First-principles data

GGA-PBEsol run on ordered CuIn0.5Al0.5O2 in P-3m1, No. 164 finished: theoretical lowest direct bandgap = 1.320 eV
PBE+D3 run on CaMgCl4 in C2/m, No. 12 finished: theoretical lowest direct bandgap = 4.639 eV
DFT-LDA run on Al5P3As2 in R3m finished: theoretical lowest direct bandgap = 2.102 eV
HSE06@PBE run on ordered W0.25Mo0.75S2 in Pmm2, No. 25, +2% (010) biaxial strain finished: theoretical lowest direct bandgap = 1.935 eV
PBE0@PBE run on Ba4Zr3SnO12 in P4/mmm, -2% biaxial strain in the (001) plane finished: theoretical lowest direct bandgap = 5.605 eV
AM05 run on SrTi2SnO6 in P4/mmm finished: theoretical lowest direct bandgap = 1.570 eV
rev-vdW-DF2 run on SiC (silicon carbide) in R3m, No. 160 finished: theoretical lowest direct bandgap = 1.685 eV; vs measured: SiC (cubic, F-43m): smallest direct gap = 6.0 eV (300 K)
PBE0@PBE run on Sn3SiO8 in Cmmm, +1% biaxial strain in the (100) plane finished: theoretical lowest direct bandgap = 3.393 eV
HSE06@PBE run on YLuSe2F2 in R-3m, No. 166, +1.6% (0001) biaxial strain, out-of-plane dimension fixed finished: theoretical lowest direct bandgap = 3.958 eV
HSE06@PBE run on YBiSbO4Br in I4/mmm, No. 139 finished: theoretical lowest direct bandgap = 2.579 eV
GW (G0W0 from PBE) run on 3R-tungsten disulfide in R3m, No. 160, under 3 GPa pressure finished: theoretical lowest direct bandgap = 2.472 eV; vs measured: WS2 (3R, R3m) at ambient pressure: smallest direct gap = 2.06 eV (77 K, A exciton transition energy, exciton binding not added)
PBE+D4 run on AlInO3 in R-3c, No. 167, -1% (0001) biaxial strain finished: theoretical lowest direct bandgap = 2.053 eV
GGA-PBE run on ordered Cd0.5Zn0.5Se0.5Te0.5 in P3m1, No. 156, +2.25% (11-20) biaxial strain finished: theoretical lowest direct bandgap = 0.421 eV
HSEsol run on BP in P63/mmc finished: theoretical lowest direct bandgap = 0.494 eV; vs measured: BP (F-43m): smallest direct gap = 4.25 eV (film, photo- and electroreflectance)
GGA-PBE run on Ga2AlP3 in I-4m2, No. 119 finished: theoretical lowest direct bandgap = 1.770 eV
PBEsol0 run on rock salt lead telluride in Fm-3m, No. 225 finished: theoretical lowest direct bandgap = 1.498 eV; vs measured: smallest direct gap = 0.32 eV (rocksalt, 300 K)
GW (G0W0 from PBEsol) run on epsilon-indium sulfide, +3% (11-20) biaxial strain finished: theoretical lowest direct bandgap = 0.958 eV; vs measured: unstrained In2S3 (β, I41/amd): smallest direct gap = 2.03 eV (300 K, optical)
DFT-LDA run on NaLaZr2O6 in Fm-3m, No. 225 finished: theoretical lowest direct bandgap = 2.650 eV
PBE0 run on matlockite PbFCl finished: theoretical lowest direct bandgap = 5.362 eV; vs measured: band gap = 5.2 eV (single crystal, reflection spectroscopy)
HSE run on LuYO3 in P3m1, No. 156 finished: theoretical lowest direct bandgap = 6.094 eV
PBE+D3(BJ) run on ordered W0.75Mo0.25S2 in Imm2, No. 44, +1.6% (010) biaxial strain finished: theoretical lowest direct bandgap = 1.493 eV; vs measured: W0.75Mo0.25S2 (alloy, P63/mmc): optical gap = 1.9 eV (1 layer, reflectance contrast at room temperature)
PBE+D3 run on beta-NaFeO2-type zinc germanium nitride finished: theoretical lowest direct bandgap = 1.826 eV; vs measured: band gap = 3.2 eV (powder, diffuse reflectance at room temperature)
HSE run on ordered Na0.5Li0.5S in P63/mmc, No. 194, +1.5% (0001) biaxial strain finished: theoretical lowest direct bandgap = 2.124 eV
RPBE run on ordered Sc0.6In0.4N in I4/mmm, No. 139 finished: theoretical lowest direct bandgap = 0.604 eV